First-principles data

Crystal; Symmetry; Method; Result; experiment
zircon-type LuPO₄; -; PBEsol; "elastic constant C44 81.58 GPa; Poisson's ratio (Hill average) 0.301; longitudinal speed of sound in a polycrystal 6.234 km/s; transverse speed of sound in a polycrystal 3.325 km/s; elastic Debye temperature 490.7 K"; C44 = 84.6 GPa (Brillouin scattering), Poisson's ratio = 0.31 (Hill average of elastic constants measured by Brillouin scattering), longitudinal speed of sound = 6.4 km/s (as a Hill average, from the elastic constants), transverse speed of sound = 3.35 km/s (as a Hill average, from the elastic constants), Debye temperature = 495.1 K (single crystal, from elastic constants)
tetragonal CsAuI3 perovskite; I4/mmm; HSE06@PBE; calculated smallest direct gap 0.819 eV; band gap = 1.06 eV (powder, optical absorption edge)